[PBEsol] Al2Zn2AgIr3 [P4/mmm, tetragonal]: resistivity at 300 K = 6 μΩ cm
[r2SCAN] LiPd2Sb [Fm-3m]: resistivity at 300 K = 18 μΩ cm
[PBEsol] GaIn2Ni3 [P-6m2, hexagonal]: resistivity at 300 K = 8 μΩ cm
[r2SCAN] AlB2-type NbB2 [P6/mmm]: resistivity at 300 K = 10 μΩ cm [lab value: resistivity 32 μΩ cm (AlB2 type, 298 K)]
[r2SCAN] Sn4As3 [R-3m]: resistivity at 300 K = 24 μΩ cm [lab value: resistivity 34 μΩ cm (single crystal, in the basal plane, 300 K, four-probe)]
[r2SCAN] InPd2Li [I4/mmm, tetragonal]: resistivity at 300 K = 5 μΩ cm
[PBEsol] Cd2Ni3S2 [R-3m, rhombohedral]: resistivity at 300 K = 16 μΩ cm
[PBEsol] La2CF [P-3m1, trigonal]: resistivity at 300 K = 144 μΩ cm